tetragonal CsNdNb2O7 (P4/mmm); HSE06 (remark: 4f levels left out); calculated bandgap energy 2.99 eV; vs measured: CsNdNb2O7 (phase not stated): band gap = 3.64 eV (powder)
rhombohedral CaCdSn2O6 (R3); HSE06; calculated bandgap energy 3.10 eV
titanite-type CaAlTaO5; HSE06; calculated bandgap energy 5.58 eV
orthorhombic TeO2 (Pnma); HSE06; calculated bandgap energy 4.26 eV; vs measured: TeO2 (P43212): band gap = 3.69 eV (powder, 295 K, diffuse reflectance)
RbCrSe2 (R-3m); r2SCAN+rVV10; calculated bandgap energy 1.27 eV
rhombohedral Ca2AsCl (R-3m); HSE06; calculated bandgap energy 2.05 eV
ScFe2P (Fm-3m); HSE06; calculated bandgap energy 1.36 eV
hexagonal HgXe3 (P63/mmc); r2SCAN+rVV10; calculated bandgap energy 4.96 eV
tetragonal CdZnS2 (I-42d); G0W0 with spin-orbit coupling; calculated bandgap energy 2.87 eV
monoclinic RbNaTiSe3 (C2/c); r2SCAN+rVV10; calculated bandgap energy 1.08 eV
orthorhombic Rb2GeBr2Cl2 (Fmm2); HSE06; calculated bandgap energy 2.49 eV
orthorhombic LiBH4 (P212121); HSE06; calculated bandgap energy 7.52 eV
PbSeO3 (R3m); G0W0 with spin-orbit coupling; calculated bandgap energy 3.83 eV; vs measured: PbSeO3 (P21/m): band gap = 3.17 eV
stannite Cu2MnSnS4; HSE06; calculated bandgap energy 1.36 eV; vs measured: band gap = 1.59 eV (stannite, direct)
cubic CsBeVO4 (F-43m); an optimally tuned hybrid with spin-orbit coupling; calculated bandgap energy 5.98 eV
monoclinic KTa3Te3 (P21/m); r2SCAN+rVV10; calculated bandgap energy 0.00 eV
Sm3SbO7 (Amm2); r2SCAN (remark: 4f levels left out); calculated bandgap energy 3.79 eV
β-Y2Si2O7 (C2/m); HSE06; calculated bandgap energy 6.60 eV
orthorhombic Zn4Ge3Mo3O16 (Pmc21); r2SCANh; calculated bandgap energy 2.89 eV
trigonal GeBr2 (P-3); HSE06; calculated bandgap energy 3.11 eV
orthorhombic GeIBr (Pmmn); HSE06; calculated bandgap energy 1.92 eV
rhombohedral Hg2In4SeS7 (R3m), start: r²SCAN; GW (G0W0@r2SCAN); calculated bandgap energy 1.30 eV
tetragonal K2NbO3F (I4mm); HSE06; calculated bandgap energy 3.08 eV
orthorhombic ZnMoTeO6 (P21212); G0W0 with spin-orbit coupling; calculated bandgap energy 4.81 eV
tetragonal SrRhPb3 (I4mm); PBEsol; calculated bandgap energy 0.00 eV
AlSI (Pca21); HSE06; calculated bandgap energy 3.98 eV
delta-Cd(IO3)2; r2SCAN+D4; calculated bandgap energy 3.79 eV
monoclinic Na2SbAsS4 (P21); r2SCAN+rVV10; calculated bandgap energy 0.96 eV
triclinic LiZnI6Br (P1); HSE06; calculated bandgap energy 1.88 eV
orthorhombic LiLu2S3 (Immm); r2SCAN; calculated bandgap energy 0.00 eV
trigonal Ta2NbS3Cl3 (P3m1); vdW-DF-cx; calculated bandgap energy 0.75 eV
orthorhombic Cd3IBr5 (Pmn21); HSE06+D3; calculated bandgap energy 2.75 eV